According to SevenNet-l3i5 (machine-learned potential), SrYAu2Zn2 [C2/m] has a c44 of 11.10 GPa, a Poisson's ratio νH in the Hill approximation of 0.357, a longitudinal wave velocity of the polycrystalline aggregate of 2.947 km s⁻¹, a transverse elastic wave velocity in the polycrystal of 1.388 km s⁻¹ and a Debye temperature (elastic) of 162.3 K.

According to DFT (LDA), rock-salt LuSe [Fm-3m] has a density of states within about 0.4 eV of the Fermi energy of 0.455 states/eV per atom.

According to DFT (r2SCAN), a (110)-oriented Hf2MoPd surface [Fm-3m] (slab thickness = 11.5 Å) has a surface energy σ of 2.22 J m-2.

According to DFT-PBEsol, a (001)-oriented YCu4 surface [I4/mmm] (slab thickness = 6.7 Å) has a workfunction of 3.61 eV.

According to rVV10, an In-on-Ta substitution (InTa) in 1T-TaS2 [P-3m1] (1 in every 9 substituted) has an energy of substitution of 2.38 eV.

At the DFT (r2SCAN) level, NiAs-type SnCu shows a density of states within about 0.4 eV of the Fermi energy of 0.318 states/eV per atom.

According to HSE03, a (001)-oriented film of Ag4Cu5 (around 12 Å thick, {531} surface in the parent cubic setting, substitutional Al on the outermost Ag sites) has a density of states within about 0.2 eV of the Fermi energy of 0.294 states/eV per atom.

At the DFT (r2SCAN) level, Hf3VAl2C2 [P3m1] shows a lattice constant a of 3.180 Å, a cell parameter along the c axis of 14.02 Å, a ρ of 8.985 g/cm³, a mean NN distance of 2.364 Å and a min. internuclear distance of 2.098 Å.

At the r2SCAN+D3(BJ) level, a nanosheet of 16H polytype of CdI2 [P63mc] (N = 2 layers) shows an E_vac − E_CBM of 3.77 eV.

At the PBEsol+DMFT level, Ti4Al5 [I4/mmm] shows a largest persistent d-electron local moment in the paramagnet of 0.198 Bohr magnetons, a max. instantaneous d moment of 1.663 Bohr magnetons and a QP mass enhancement of 1.184.

At the DFT (r2SCAN) level, NbW [Fd-3m] shows a volume per atom of 16.7 Å³ per atom.

According to B1WC, Hf3S5Se [Cm] has a calculated bandgap energy of 1.72 eV. Experiment gives Hf3S5Se (alloy, P-3m1) a band gap of 1.73 eV (300 K, optical absorption edge).